InGaSTe (Pmn21), -1.5% uniaxial strain along [100] / HSE06@PBE / calculated minimum direct band gap 1.686 eV
Na3S3SbSe (R3m), (0001) in-plane biaxial strain of -1.5% / HSE06@PBE / calculated minimum direct band gap 2.811 eV
CdS, freestanding sheet / HSE06@PBE / calculated minimum direct band gap 3.187 eV
As2Ga3N (I-4m2), keeping the Al3NAs2 lattice / HSEsol / calculated minimum direct band gap 0.418 eV
AlAsIn2P2 (Imm2) / DFT (PBEsol) / calculated minimum direct band gap 0.986 eV
BiBr6Cs2Li (P4/mmm) / DFT (PBEsol) / calculated minimum direct band gap 0.644 eV
InMgBiH6 (P3m1) / r2SCAN meta-GGA / calculated minimum direct band gap 1.224 eV
AlBN2, freestanding sheet / RPBE+D3 / calculated minimum direct band gap 3.286 eV
CO2 (P42/mnm) / DFT-LDA / calculated minimum direct band gap 1.191 eV
AlGaO3 (R-3), at 12 GPa / PBE0@PBE / calculated minimum direct band gap 6.883 eV; vs experiment: AlGaO3 (alloy, R-3c): band gap 6.45 eV (film, XPS energy-loss onset)
ordered Ga0.2Al0.8P (I-4m2), biaxially strained by +1% in the (001) plane, cell otherwise fixed / DFT (PBE) / calculated minimum direct band gap 1.665 eV
3R-AgAlO2 / DFT (PBE) / calculated minimum direct band gap 2.789 eV
GeSSe, freestanding sheet / HSE06 hybrid DFT (remark: doubtful: the step to a band edge, which was taken from another method's bands, may not hold here) / calculated minimum direct band gap 1.429 eV
ZrTiO4 (P-3m1) / HSE03 / calculated minimum direct band gap 4.786 eV; vs experiment: ZrTiO4 (alloy, Pbcn): band gap 3.65 eV (diffuse reflectance at room temperature)
ZrPtS2Se2 (P3m1), +2.25% shear strain between [0001] and [1-100] / HSE06 hybrid DFT / calculated minimum direct band gap 1.184 eV
ordered In0.5Ga1.5O3 (Cm), uniaxial strain ε = -3% along [001] / r2SCAN+rVV10 / calculated minimum direct band gap 1.822 eV; vs experiment: In0.5Ga1.5O3 (alloy, monoclinic beta-Ga2O3 type (dominant), C2/m): band gap 4.55 eV (film)
AlGaInN3 (P3m1), (0001) in-plane biaxial strain of -1.5% / DFT-LDA / calculated minimum direct band gap 0.732 eV
S2SeZn3 (I-4m2), (001) in-plane biaxial strain of -1% / HSE06@PBE / calculated minimum direct band gap 2.855 eV
KLiN2Sn (P-4m2) / GW (G0W0 from PBEsol) / calculated minimum direct band gap 1.434 eV
AgAuF4 (I4/mcm) / HSE06@PBE / calculated minimum direct band gap 3.261 eV
H2MgMoO5 (P-1) / PBE0@PBE / calculated minimum direct band gap 6.693 eV
ordered Ge1.5Si1.5N4 (Pm), +1% axial strain along [001] at fixed cross-section / HSE06@PBE / calculated minimum direct band gap 4.621 eV
InGaAl4Sb6 (P3m1), +1.6% biaxial strain in the (0001) plane, other dimensions held / DFT (PBEsol) (remark: doubtful: the gap is so narrow that the bands may be crossed or inverted) / calculated minimum direct band gap 0.023 eV
ordered In0.25Al0.75P0.5As0.5 (R3m), (0001) in-plane biaxial strain of -2.25% / revTPSS / calculated minimum direct band gap 1.920 eV
Al2BN3 (P3m1) / r2SCAN meta-GGA / calculated minimum direct band gap 4.615 eV
Ba2LaNbO6 (C2/m), +2% biaxial strain in the (001) plane, other dimensions held / DFT (PBEsol) / calculated minimum direct band gap 3.140 eV
GaSe, sheet / HSE06@PBE / calculated minimum direct band gap 2.702 eV
CuBr-IV (P4/nmm), +1.5% biaxial strain in the (001) plane / HSE06 hybrid DFT (remark: doubtful: the cell may not be fully relaxed) / calculated minimum direct band gap 2.432 eV; vs experiment: unstrained CuBr (zinc blende, F-43m): band gap 3.05 eV (298 K)
AlN (P63/mmc) / DFT (PBE) / calculated minimum direct band gap 2.622 eV; vs experiment: AlN (F-43m): smallest direct gap 5.93 eV (film, spectroscopic ellipsometry)
GaInO3 (R-3), (0001) in-plane biaxial strain of +2% / HSE06@PBE / calculated minimum direct band gap 2.868 eV; vs experiment: unstrained GaInO3 (β-Ga2O3 type, C2/m): band gap 3.3 eV (approximate)
rock salt BrK (Fm-3m) / B3LYP / calculated minimum direct band gap 5.882 eV; vs experiment: band gap 7.6 eV
GeN4Si2 (Cc), uniaxial strain ε = +0.8% along [100] / HSE06@PBE / calculated minimum direct band gap 4.851 eV